Computed values

Within GGA-PBE, a (010) slab of TiSi [Cmmm] (10.3 Å film) is found to have a work function φ of 3.67 eV. Experiment gives PtSi (Pnma) a work function of 4.97 eV. Within GGA-PBEsol, a (100) slab of orthorhombic PtSi [Pnma] (8.4 Å film) is found to have a work function φ of 5.01 eV. Within GGA-PBE, a (111) slab of AuCu3-type ScIn3 [Pm-3m] (5.1 Å film) is found to have a work function φ of 3.77 eV. A (001) slab of orthorhombic TiNiSi (14.1 Å film) was studied in GGA-PBE, where its work function φ equals 3.87 eV. A (100) slab of Pb3Si2C [I-4m2] (6.2 Å film) was studied in r2SCAN+rVV10, where its work function φ equals 4.15 eV. When the (001) surface of TiC (Fm-3m) is measured, the work function is 3.8 eV ((001) face, experiment quoted from Oshima et al.). Within r2SCAN+rVV10, a (001) slab of rock-salt TiC (6.4 Å film) (remark: doubtful) is found to have a work function φ of 4.45 eV. A (11-20) slab of FePd [R-3m] (9.5 Å film) was studied in GGA-PBE, where its work function φ equals 4.34 eV. Within GGA-PBE, the (100) surface of PtNiGeSi [Pmn21] (7.0 Å film) is found to have a work function φ of 4.83 eV.